First-principles data

Crystal & Symmetry & System & Theory & Remark & Result & measured \\
\hline
LaCuOS & P-6m2 & (11-20) surface, 6.0 Å film & DFT-PBE & - & surface energy 0.31 J/m2 & - \\
NiAl$_{6}$(11$\bar{2}$0) surface & No. 166 & 4.2 Å thick film & DFT-PBEsol & - & mean distance to the nearest neighbour 2.638 Å; distance between the film's outermost nuclei 2.874 Å; shortest distance between two atoms 2.382 Å & - \\
Zn4Te3S & P-43m & - & HSE06@PBE & - & theoretical widest gap near the Fermi level 1.932 eV; theoretical gap between filled and empty levels 1.932 eV & - \\
D023 ZrAl$_{3}$ & - & - & DFT-PBEsol & - & density of states within about 0.2 eV of the Fermi level 0.269 states/eV per atom & - \\
BiSbS$_{3}$ & No. 8 & 2D sheet, 2-layer stack & vdW-DF-cx & doubtful & electron affinity 5.03 eV & - \\
MgZn3O4 & P3m1 & (11-20) surface, 6.5 Å film & HSE06@PBE & - & theoretical band gap 3.56 eV & MgZn3O4 (alloy, P63mc): band gap = 3.83 eV (film, optical absorption) \\
WMoSe2Te2 & P-6m2 & - & rev-vdW-DF2 & - & theoretical widest gap near the Fermi level 0.758 eV; theoretical gap between filled and empty levels 0.758 eV & - \\
In2AlAs3 & I-4m2 & neutral As-on-Al antisite, 30-atom cell & WC & - & theoretical widest gap near the Fermi level 0.514 eV; theoretical gap between filled and empty levels 0.514 eV & - \\
Pd & Fd-3m & (001) surface, 4.8 Å film & DFT-r2SCAN & - & mean distance to the nearest neighbour 2.589 Å; distance between the film's outermost nuclei 3.631 Å; shortest distance between two atoms 2.487 Å & - \\
In$_{2}$GaAl$_{2}$Sb$_{5}$(100) surface & No. 44 & 4.5 Å thick film & DFT-PBEsol & doubtful: it includes the strain energy of another functional's geometry & surface energy 0.48 J/m2 & - \\
ScB$_{2}$ & - & (11$\bar{2}$0) slab, approx. thickness 11 Å, Al instead of the outermost Sc & DFT-PBEsol & - & work function 5.22 eV & - \\
GeSn$_{2}$S$_{3}$Se$_{3}$ & No. 8 & 2D sheet, 1L & r²SCAN+rVV10 & - & mean electron effective mass 0.34 m_e & - \\